With DFT-r2SCAN, we obtain for ScTa4C4 in C2/m a net spin moment of 0.00 Bohr magnetons per atom.
With DFT-PBEsol, we obtain for Ta2NiAs in P21/m a net spin moment of 0.00 Bohr magnetons per atom.
With DFT-r2SCAN, we obtain for Na3Sn2 in R-3m a net spin moment of 0.00 Bohr magnetons per atom.
With DFT-r2SCAN, we obtain for η6-Cu5Sn4 in C2 a net spin moment of 0.00 Bohr magnetons per atom.
With r2SCAN+rVV10, we obtain for V3MoO6 in R32 a net spin moment of 0.00 Bohr magnetons per atom.
With DFT-r2SCAN, we obtain for Tl2MgCl4 in Cmce a net spin moment of 0.00 Bohr magnetons per atom.
Calculations on Sc4SbTe3 in I4/mmm with r2SCAN+D4 yield a net spin moment of 0.00 Bohr magnetons per atom.
In the lab, GdPd3 (Pm-3m) shows a saturation moment per atom of 1.75 μB (cubic AuCu3 type, 1.8 K, isothermal magnetisation). Calculations on GdPd3 in Pm-3m with DFT-r2SCAN (remark: the magnetic order is undecided) yield a net spin moment of 0.00 Bohr magnetons per atom.
With DFT-r2SCAN, we obtain for NaBiO2 in C2/c a net spin moment of 0.00 Bohr magnetons per atom.
With DFT-r2SCAN, we obtain for TlMnCl3 in Pnma a net spin moment of 0.00 Bohr magnetons per atom.
Calculations on Pb2WO5 in C2/m with DFT-HSE06 yield a net spin moment of 0.00 Bohr magnetons per atom.
Calculations on Sc6CoTe2 in P-62m with DFT-r2SCAN yield a net spin moment of 0.00 Bohr magnetons per atom.